DFT results

Formula; Symmetry; Case; Method; Remark; Result; measured
CuAu-I ordered InGaAs2; P-4m2; -; r²SCAN; -; θD^el 289.9 K; -
MnFeTe2; -; atomically thin sheet, uniaxially strained in-plane by -1%, normal to a shortest lattice vector; GGA-PBEsol; -; "average nearest-neighbor distance ⟨dNN⟩ 2.543 Å; separation of the outermost nuclei along the surface normal 3.625 Å; minimum first-shell distance around Fe 2.539 Å; largest Fe–ligand distance in the first coordination shell 2.555 Å; in-plane strain perpendicular to the loading direction 0.890 %"; -
La2RuScO6; P4/mmm; at 3 GPa; PET-OMat-S (machine-learned potential); -; atomic volume 12.8 Å^3/atom; -
2H-GaP; -; -; GGA-PBEsol; -; E_form -0.40 eV/atom; GaP (zincblende, F-43m): formation enthalpy = -100.2 kJ/mol, or -0.5193 eV/atom (298 K)
MnCoNi2; Pmmm; -; SevenNet-0 (machine-learned potential); -; atomic volume 11.1 Å^3/atom; -
Ge3Si3N8; P-6; -; GGA-PBE; -; average electron effective mass 0.36 m_0; -
Pb2ZrTiO6; I4mm; -1.6% biaxial strain in the (001) plane; r²SCAN; doubtful; "c-axis lattice parameter 8.649 Å; minimum first-shell distance around Zr 1.930 Å; largest Zr–ligand distance in the first coordination shell 2.548 Å; ε⊥ (normal to the (001) plane) 3.397 %"; -
InAlPSb; R3m; +2% biaxial strain in the (0001) plane; SCAN; -; mean density of states in a window of roughly ±0.2 eV centred on EF 0.026 states/eV per atom; -
fluorite HfO2; -; -; TPSS; -; computed smallest valence-to-conduction band gap at the same k-point 3.935 eV; HfO2 (phase not stated): smallest direct gap = 5.9 eV
AlHf2NbO8; I-4; -; AM05; -; computed energy band gap 3.06 eV; -
K3Au3Sb2; R-3m; uniaxial strain ∥ [0001]: +0.75%; GGA-PBE; without LO-TO splitting; highest Γ-point phonon frequency 179 cm⁻¹; -
Cd2Zn6S7Se; P3m1; -; HSE06@PBE; -; computed energy band gap 2.37 eV; -
ilmenite-type ZnGeO3; R-3; -; GGA-PBE; -; computed smallest valence-to-conduction band gap at the same k-point 2.245 eV; -
TiPtZn2; Fm-3m; -; GGA-PBEsol; -; "ρ 11.07 g/cm³; average nearest-neighbor distance ⟨dNN⟩ 2.631 Å; length of lattice vector a 6.076 Å; ⟨dNN⟩ (Pt site, 8-fold coordination) 2.631 Å"; -
MgCd3; Pm-3m; -; GGA-PBEsol; -; atomic volume 20.6 Å^3/atom; MgCd3 (P63/mmc): volume = 21.22 Å³/atom (diffraction)
CaNi4C; P6/mmm; -; GGA-PBE; -; magnetic moment 0.00 μB/atom; -
MgCd2HgSe4; Pmm2; -; GGA-PBE; -; θD^el 180.3 K; -
CuAu-I GaAlAs2; -; -; HSE06@PBE; -; computed energy band gap 1.85 eV; -
RbAg4In6; P-6m2; at 2 gigapascals; WC; -; mean density of states in a window of roughly ±0.4 eV centred on EF 0.316 states/eV per atom; -
vacancy-ordered double perovskite Cs2WCl6; Fm-3m; -; GGA-PBE; -; "Poisson's ratio (Voigt–Reuss–Hill average) 0.285; longitudinal wave speed cL in a polycrystal 2.034 km/s; speed of sound (shear waves, polycrystal) 1.116 km/s; θD^el 115.9 K"; -
In8SeS4Te3; Cmm2; uniaxial strain ∥ [001]: +0.75%; GGA-PBEsol; -; atomic volume 27.2 Å^3/atom; -
YScN2; P4/mmm; -; GGA-PBE; -; lowest optical-branch frequency at the BZ center (negative for an imaginary mode) -150.8 cm⁻¹; -
CaCO3; Ama2; (001) plane strained biaxially by -1%; GGA-PBE; -; "total energy per atom referenced to zero strain 0.963 meV atom⁻¹; avg. in-plane stress (+ = tension) -0.995 GPa"; -
MnNbAs2; P-3m1; +2% biaxial strain in the (0001) plane; LDA; -; "mean density of states in a window of roughly ±0.2 eV centred on EF 0.719 states/eV per atom; ⟨vF⟩ 2.965 10⁵ m/s; spin polarization around the Fermi energy -23.43 %; maximum local spin moment 2.171 μ_B"; -
Mg6ZnS7; R-3m; +2% uniaxial strain along [0001]; PET-OMat-S+D3(BJ) (machine-learned potential); -; atomic volume 17.1 Å^3/atom; -
Ca2Ga2O5; Ima2; -; HSE06+D3(BJ)-ATM; -; computed energy band gap 3.75 eV; -
PbS; P6_3mc; -; r²SCAN; doubtful: it includes the strain energy of another functional's geometry; energy relative to the Cmcm phase 40.05 meV atom⁻¹; -
GaB7N4P4; Pmm2; at 2 gigapascals; PBE+D3(BJ); -; "largest B–ligand distance in the first coordination shell 1.773 Å; volume change -5.542 %"; -
B6Sb; R-3m; -; PET-OMAD-S (machine-learned potential); -; "shear modulus (VRH average) 124.5 GPa; VRH-averaged elastic modulus E 295.5 GPa; elastic modulus C11 358.8 GPa; elastic modulus C12 121.0 GPa; elastic modulus C13 40.91 GPa; elastic modulus C33 307.5 GPa"; -
hexagonal Gd2O3; P-3m1; -; optB86b-vdW+U; -; magnetic moment 2.80 μB/atom; -
BaSrHfTiO6; Pmmm; -; GGA-PBEsol; -; E_form -3.35 eV/atom; -
Hf3WO8; Pmmm; (001) plane strained biaxially by +2%; GGA-PBEsol; -; "largest O–ligand distance in the first coordination shell 2.669 Å; ε⊥ (normal to the (001) plane) -1.938 %"; -